Compound	Space group	Case	Functional	Remark	Result	observed
Pd6GeSi2	P3, no. 143	-	GGA-PBE	-	density of states within about 0.4 eV of the Fermi level 0.232 states/eV per atom	-
GeSiCSn	R3m	(11-20) surface, 5.7 Å film	GGA-PBEsol	doubtful: it includes the strain energy of another functional's geometry	surface energy 1.22 J/m²	-
ZrPCl	P3m1, no. 156	two-dimensional crystal, 2 layers thick	PBE+D3(BJ)	-	cleavage energy 0.39 J/m²	-
tin dioxide	P3221, no. 154	-	SevenNet-0 (machine-learned potential)	-	volume 17.7 Å³ per atom	SnO2 (P42/mnm): volume 11.91 Å³/atom (diffraction)
ordered NiGe0.5Si0.5(010)	Pmc21, no. 26	17.2 Å slab	GGA-PBE	-	mean distance to the nearest neighbour 2.311 Å; distance between the film's outermost nuclei 15.83 Å; shortest distance between two atoms 2.231 Å	-
MoSiC2(11-20)	P63mc, no. 186	7.8 Å slab	r²SCAN	-	density of states within about 0.2 eV of the Fermi level 0.427 states/eV per atom	-
PtPd3Si2Ge2	Cmc21	-	PET-OMat-S (machine-learned potential)	-	energy of formation -0.50 eV per atom	-
HfTaNbC3(010)	Imm2, no. 44	9.0 Å slab	rev-vdW-DF2	-	work function 3.71 eV	-
Ca2BiNbO6	Amm2	La substituting for Ca, 1 in 8	GGA-PBEsol	-	net spin moment of the cell 1 μB; largest spin moment on one atom 0.072 μB	-
ordered WS0.5Se1.5	P3m1, no. 156	neutral Se_W (next to 6 Se), 24 atoms per supercell, pure elements as reference	GGA-PBE	doubtful: it includes the strain energy of another functional's geometry	defect formation energy 5.28 eV	-
Sc2AlN3(001)	Cmcm, no. 63	8.7 Å slab	LAK	-	electron affinity 2.46 eV	-
CaCu5-type SrCu5	P6/mmm, no. 191	-	PET-OMAD-S (machine-learned potential)	-	volume 15.3 Å³ per atom	volume 16.21 Å³/atom (diffraction)
ZrCrCN(11-20)	P3m1, no. 156	4.5 Å slab	GGA-PBEsol	-	work function 3.44 eV	-
Cu4TiS4(001)	I-42m, no. 121	20.9 Å slab	PET-OMAD-S+D3(BJ) (machine-learned potential)	-	surface energy 0.70 J/m²	-
HfTaTi2Ge4Si4	C222, no. 21	-	SCAN	doubtful: it includes the strain energy of another functional's geometry	energy of formation -0.43 eV per atom	-
TiNiSi2	P4/mmm, no. 123	neutral V_Ni, 32 atoms per supercell, pure elements as reference	GGA-PBE	-	defect formation energy 0.97 eV	-
InAlAsBi(11-20)	R3m, no. 160	11.2 Å slab	RPBE	-	ionization potential 4.33 eV	-
FePtNi6	P4/mmm, no. 123	-	GGA-PBE	-	density of states within about 0.4 eV of the Fermi level 1.202 states/eV per atom; spin polarisation near the Fermi level -53.32 %; largest spin moment on one atom 2.882 μB	-
B3 zinc oxide(110)	-	8.1 Å slab	HSE06@PBE	-	calculated band gap 2.88 eV	bulk ZnO (zinc blende, F-43m): band gap 3.27 eV
Hg2AsI(11-20)	R3m, no. 160	4.5 Å slab	LDA	-	electron affinity 3.72 eV	-
ordered Cd0.5Zn0.5Te(11-20)	P3m1, no. 156	4.5 Å slab	GGA-PBE	-	surface energy 0.14 J/m²	-
La4ZrSi2O12	R-3, no. 148	-	MACE-MPA-0 (machine-learned potential)	-	energy of formation -3.32 eV per atom	-
shandite-type Co3Sn2S2	-	Al_Sn (6-fold site), substituted fraction x = 1/8	GGA-PBEsol	-	lattice constant a 5.256 Å; lattice constant c 12.95 Å; mean distance from the doped site to its 6 nearest neighbours 2.613 Å; change in volume per atom -1.559 %	-
VCrCl6	R3, no. 146	-	rev-vdW-DF2	-	lattice constant a 5.989 Å; lattice constant c 17.06 Å; density 2.967 g/cm³; mean distance to the nearest neighbour 2.348 Å; mean spacing of the layers 5.686 Å	-
ordered Ge0.5Si0.5O2	P-421m, no. 113	neutral O_i, 24 atoms per supercell, pure elements as reference	GGA-PBEsol	-	defect formation energy 4.12 eV	-
alumina(11-20)	R-3, no. 148	9.6 Å slab	r²SCAN	-	ionization potential 7.63 eV	-
zinc-blende GaP	F-43m	(110) surface, 5.8 Å film	HSE06@PBE	-	calculated smallest direct gap 1.603 eV	bulk GaP (zincblende, F-43m): smallest direct gap 2.78 eV (300 K, at zone centre)
GST124	R3m, no. 160	-	LDA	-	calculated band gap 0.17 eV	-
Ta2MoCN2	Amm2, no. 38	-	r²SCAN	-	energy of formation -0.90 eV per atom	-
TiMoN2	P-3m1, no. 164	-	GGA-PBE	-	density of states within about 0.4 eV of the Fermi level 0.364 states/eV per atom	-
CuFeCl4	C2/m, no. 12	two-dimensional crystal, 2 layers thick	rev-vdW-DF2	-	net moment 0.83 μB per atom	-
cubic antiperovskite Ba3NBi	-	-	GGA-PBEsol	-	energy of formation -0.79 eV per atom	-